chromium gallium carbide Cr₂GaC in R3̄m, rhombohedral, (112̄0) surface plane, 5.7 Å slab by HSE12 => theoretical bandgap energy 0.00 eV [lab value: bulk Cr2GaC (Cr2AlC type, P63/mmc): band gap 0 eV (a metal, no gap)]
lithium tantalum oxide Li₃TaO₄ in C2/m, monoclinic, (010) surface plane, 7.6 Å slab by HSE06 => surface energy γ 1.51 J/m2
potassium cadmium lead oxide K₂CdPbO₄ in P2/m, monoclinic by PBEsol => bulk modulus K 83 GPa
scandium platinum aluminum germanide Sc₂Pt₄AlGe in Amm2, orthorhombic, Pt-site Ni (NiPt) (next to 1 Al, 2 Ge, 4 Pt and 4 Sc), 1 out of 12 by HSE06 => electronic DOS in a window of about ±0.4 eV centered on the Fermi energy 0.219 states/eV per atom
Nb2PtSi2 in C2/m, Au substituting for Pt, 1 in 6 by r²SCAN => electronic DOS in a window of about ±0.4 eV centered on the Fermi energy 0.405 states/eV per atom
zirconium tungsten oxide ZrW₂O₈ in P3̄m1, trigonal, freestanding sheet, layer number N = 1 by HSE06+D3(BJ) => theoretical bandgap energy 4.97 eV [lab value: bulk ZrW2O8 (P213): band gap 4.0 eV (powder)]
magnesium yttrium selenide MgY₂Se₃, (001) slab, approximately 9 Å thick, indexed in the unit cell of the ordered structure by HISS => theoretical bandgap energy 0.00 eV
CsZnAs in C2/m, Sn substituting for As, 1 in 12 by r²SCAN (remark: doubtful) => total spin magnetic moment of the cell 0.333 μB, maximum spin magnetic moment on a single atom 0.067 μB
Ti-Co compound Ti₆Co₇ in R3̄m, rhombohedral, (101̄1) surface plane, 8.1 Å slab by PBEsol => surface energy γ 2.82 J/m2
H₈CdCuO₄Cl₄ in P1̄, triclinic by DD-RSH-CAM (remark: doubtful) => theoretical max. energy gap near EF 6.495 eV
silver aluminum oxide AgAlO₂ in Pna2₁, orthorhombic by r²SCAN => unit-cell parameter a 5.393 Å, lattice parameter b 6.970 Å, lattice parameter c 5.418 Å [lab value: a = 5.431, b = 6.98, c = 5.375 Å (diffraction, on the paper's own axes)]
thorium antimonide Th₃Sb₄ in I4̄3d, cubic, Sb-site Te (TeSb), 1 out of 16 by PBEsol (remark: doubtful) => substitutional energy -0.48 eV
Zr2Nb2CN in P4mm by MS-B86bl => electronic DOS in a window of about ±0.4 eV centered on the Fermi energy 0.665 states/eV per atom
CsSnF2Br in Cm, (010) surface, 7.1 Å film by HSE12s (remark: doubtful: it includes the strain energy of another functional's geometry) => surface energy γ 0.07 J/m2
Y-Pt-In compound YPt₂In, (010) slab, slab thickness of about 9 Å, indexed in the ordered cell, In atoms nearest the surface replaced with Cd by PBEsol => electronic DOS in a window of about ±0.2 eV centered on the Fermi energy 0.535 states/eV per atom
barium calcium bismuth fluoride Ba₂Ca₄Bi₃F₂ in I4/mmm, tetragonal by r²SCAN => electronic DOS in a window of about ±0.4 eV centered on the Fermi energy 0.528 states/eV per atom
Ru-Rh-Co compound RuRh₃Co₂ in P3m1, trigonal, (112̄0) surface plane, 4.0 Å slab by HISS => workfunction 4.49 eV
Hf-Rh-Sn compound Hf₆RhSn₂ in P6̄2m, hexagonal, Hf-site Sc (ScHf) (13-fold site), 1 out of 18 by r²SCAN => unit-cell parameter a 7.970 Å, lattice parameter c 3.454 Å, mean dopant–neighbour distance over the 13 closest atoms 3.216 Å, relative variation of the volume per atom 0.327 %
magnesium manganese tin bromide Mg₃Mn₂SnBr₁₈ in P1̄, triclinic by r²SCAN => orientationally averaged effective hole mass (harmonic average) 0.763 m_e, maximum spin magnetic moment on a single atom 3.342 μB, ΔE_mix vs. R3̄ MgSnBr₆ and R3̄ MgMnBr₆ 4.170 meV/atom
titanium niobium carbide TiNb₄C₄ in I4/m, tetragonal, (001) surface plane, 4.4 Å slab by r²SCAN (remark: doubtful) => workfunction 3.35 eV
Pd-Au compound PdAu₂ in R3̄m, rhombohedral, (101̄1) surface plane, 8.6 Å slab by HSE06 (remark: doubtful) => electronic DOS in a window of about ±0.2 eV centered on the Fermi energy 0.273 states/eV per atom
Ni-Cu compound Ni₃Cu in C2/m, monoclinic, (010) surface plane, 7.4 Å slab by HSE06 (remark: doubtful) => workfunction 4.08 eV
Pb4Cd2Se3Te3 in Cm, Ga substituting for Pb (site 2 of 4), 1 in 12 by r²SCAN => unit-cell parameter a 14.49 Å, lattice parameter b 4.384 Å, lattice parameter c 12.42 Å, mean dopant–neighbour distance over the 6 closest atoms 2.995 Å, relative variation of the volume per atom -0.444 %
nickel mercury fluoride NiHgF₆ in R3̄, rhombohedral, neutral vacancy on the Ni sublattice (VNi), 32 atoms per supercell by DD-r2SCANH (remark: doubtful) => theoretical max. energy gap near EF 0.773 eV
Ta-Pt compound TaPt in Pmma, orthorhombic, (001) surface plane, 19.9 Å slab by HSE06 => theoretical bandgap energy 0.00 eV [lab value: bulk TaPt (phase not stated): band gap 0 eV (a metal, no gap)]
Cd2Hg2STe3 in R3m, (11-20) surface, 4.5 Å film by HSEsol => theoretical bandgap energy 2.27 eV
PbCdSTe in R3m, rhombohedral by r²SCAN => formation enthalpy -0.53 eV/atom
magnesium zirconium oxide Mg₂ZrO₄ in C2/m, monoclinic by HSE06 => unit-cell parameter a 10.96 Å, lattice parameter b 3.326 Å, lattice parameter c 5.140 Å
Hf₂TaC₂N(112̄0) surface in P3m1, trigonal, 4.8 Å slab by r2SCAN+SOC (remark: doubtful: it includes the strain energy of another functional's geometry) => surface energy γ 3.53 J/m2
Sc₂SbSe in P6̄m2, hexagonal, Sb-site Sn (SnSb), 1 out of 12 by TASK => electronic DOS in a window of about ±0.4 eV centered on the Fermi energy 0.411 states/eV per atom
Sb₂SSeTe, Sb-site Pb (PbSb) (site 4 of 6) in a sheet, 1 out of 18 by PBEsol => substitutional energy -0.05 eV
In-Bi compound InBi in P6̄m2, hexagonal, (112̄0) surface plane, 15.4 Å slab by HSE06 => theoretical bandgap energy 0.00 eV